DFT results

| formula | symmetry | method | result | measured |
|---|---|---|---|---|
| LaCuOTe | P4/nmm, tetragonal | DFT-r2SCAN | ΔEf -2.1 eV per atom | - |
| Ti2Ag | I4/mmm | r2SCAN+D4 | ΔEf 0.0 eV per atom | formation enthalpy = -6.901 kJ/mol (powder, direct synthesis calorimetry) |
| cubic diamond (C) | - | DFT-HSE06 | ω_max(Γ) with LO-TO splitting 1372 1/cm | zone-centre LO phonon = 39.96 THz (diamond) |
| CaB6 | Pm-3m, cubic | DFT-r2SCAN | elastic modulus C44 46.2 GPa; elastic modulus C66 46.2 GPa | - |